Simulation summary

With DFT-r2SCAN, we obtain for the (103) surface of Y4In2O (I4/mmm) (ending in In over 3 Y) a work function Φ of 3.74 eV.
Calculations on tetragonal Al4 Ge1 Ru5 (001) (#123) (outermost layer half a layer of Ge, subsurface Ru) with DFT-r2SCAN yield a work function Φ of 4.95 eV.
With DFT-r2SCAN, we obtain for hexagonal Fe1 Ni3 (10-10) (#194) (outermost layer 2 Ni, subsurface FeNi) a work function Φ of 4.81 eV.
With DFT-r2SCAN, we obtain for the (201) surface of Y3ZrZn4 (P4/mmm) (ending in Y over Y, Zr and Y) a work function Φ of 3.34 eV.
With DFT-r2SCAN, we obtain for tetragonal Er1 Zn12 (110) (#139) (outermost layer 2 Zn, subsurface 2 Zn and ErZn2) a work function Φ of 4.36 eV.
Calculations on the (0001) surface of HoAgPb (P63mc) (ending in half a plane of Ho over Ag) with DFT-r2SCAN yield a work function Φ of 2.63 eV.
With DFT-r2SCAN, we obtain for trigonal Ge4 Ir1 (10-11) (#152) (outermost layer half a layer of Ge, subsurface Ge) a work function Φ of 4.66 eV.
With DFT-r2SCAN, we obtain for tetragonal Ga4 Pd1 Sr2 Zn3 (112) (#115) (outermost layer ZnGa, subsurface Sr2PdZnGa2) a work function Φ of 3.45 eV.
Calculations on the (100) surface of YNiGe (Pnma) (ending in Y over NiGe) with DFT-r2SCAN yield a work function Φ of 2.42 eV.
With DFT-r2SCAN, we obtain for monoclinic O29 Ta12 (001) (#12) (outermost layer 2 O, subsurface O, 2 O and 3 Ta) a work function Φ of 2.46 eV.
Calculations on orthorhombic Au1 Na4 Tl1 (001) (#69) (outermost layer half a layer of Na, subsurface Na) with DFT-r2SCAN yield a work function Φ of 2.62 eV.
Calculations on perovskite SrIrO3 (010) (#62) (outermost layer half a layer of Ir, subsurface O) with DFT-r2SCAN yield a work function Φ of 5.82 eV. In experiments on SrIrO3 (orthorhombic perovskite, Pnma), the work function is 5.3 eV (film, XPS secondary electron cut-off).
With DFT-r2SCAN, we obtain for orthorhombic Au1 In2 Na1 (001) (#63) (outermost layer In, subsurface In) a work function Φ of 4.03 eV.
With DFT-r2SCAN, we obtain for spinel copper thiochromite (100) (outermost layer Cu, subsurface Cr2S4) a work function Φ of 5.59 eV.
Calculations on tetragonal Au1 La1 Sb2 (100) (#129) (outermost layer Au1 La1 Sb2, subsurface Au1 La1 Sb2) with r2SCAN+rVV10 yield a work function Φ of 3.84 eV.
Calculations on monoclinic Ag1 Mg11 Sr1 (001) (#12) (outermost layer half a layer of SrMg2, subsurface 2 Mg) with DFT-r2SCAN yield a work function Φ of 3.11 eV.